Benchmark for Tl2Cu2SnS4 (Ibam)

Band gap. Measurements give 1.4 eV (powder). Calculations give 0.14 eV with vdW-DF3-opt2, 1.04 eV with HSE06, 0.43 eV with r2SCAN, 0.20 eV with PBE, 0.98 eV with HSEsol, 0.28 eV with optB88-vdW, 0.00 eV with AM05, 1.25 eV with GLLB-SC, on the r²SCAN structure, 0.00 eV with PBEsol, 0.41 eV with r²SCAN+D3, 2.00 eV with B3LYP, 1.44 eV with B3LYP, on the r²SCAN structure, 1.94 eV with PBE0 and 0.58 eV with LAK.

Volume. In the lab it is 22.58 Å³/atom (175 K, diffraction). Calculations give 22.81 Å³/atom with SCAN, 22.42 Å³/atom with r²SCAN+D3, 24.47 Å³/atom with BEEF-vdW, 21.7 Å³/atom with HSE06+D3, 23.39 Å³/atom with PBE0, 21.91 Å³/atom with PBEsol, 23.78 Å³/atom with PBE, 23.57 Å³/atom with rVV10, 22.37 Å³/atom with r²SCAN+rVV10, 22.18 Å³/atom with HSEsol, 21 Å³/atom with LDA, 23.46 Å³/atom with HSE06, 23.01 Å³/atom with r2SCAN and 22.25 Å³/atom with OFR2.